First-principles data

rhombohedral Ag₂PdMg₄ (#166) | MACE-MPA-0 (machine-learned potential) | bulk modulus B: 52 GPa
MgZn3Se2Te2 (P3m1) | r²SCAN | computed band gap: 1.27 eV
CsK5P2 (P3m1) | HSE | CBM effective mass: 0.19 m0
monoclinic C₂₀H₈S₂ (#14), at 4.5 GPa | r2SCAN+D3(BJ)-ATM | volume per atom: 8.9 Å^3/atom [experiment: C20H8S2 (P21/c) at ambient pressure: volume = 10.75 Å³/atom (173 K, diffraction)]
CaLa2Ag6 (P6/mmm), -2.4% uniaxial strain along [11-20], other dimensions held | HSE | computed band gap: 0.00 eV
trigonal GeP₂O₆F₂ (#147) | rev-vdW-DF2 | CBM effective mass: 0.77 m0
trigonal PbScIO₆ (#149) | GW (G₀W₀@HSE06) | computed band gap: 4.61 eV
tetragonal Ag₂Pd₅Te (#107), +1.2% uniaxial strain along [001] | HSE | near-Fermi-level density of states (DOS, window half-width ≈ 0.2 eV): 0.262 states/eV per atom | energy relative to the unstrained structure: 0.650 meV per atom | uniaxial stress (tension positive): 0.900 GPa
rhombohedral Sc₅GaInSb₇ (#160) | HSE | computed minimum direct band gap: 0.798 eV
monoclinic Bi₂PbTe₂Se₂ (#10), +3% uniaxial strain along [100], other dimensions held | revTPSS | hole eff. mass (directional harmonic avg.): 0.351 m0
HfTi2Se6 (C2/m) | mBEEF (remark: doubtful: it includes the strain energy of another functional's geometry) | formation energy: -0.95 eV atom⁻¹
orthorhombic C₃Te₂ (#64), at 8 GPa | optPBE-vdW | near-Fermi-level density of states (DOS, window half-width ≈ 0.4 eV): 0.405 states/eV per atom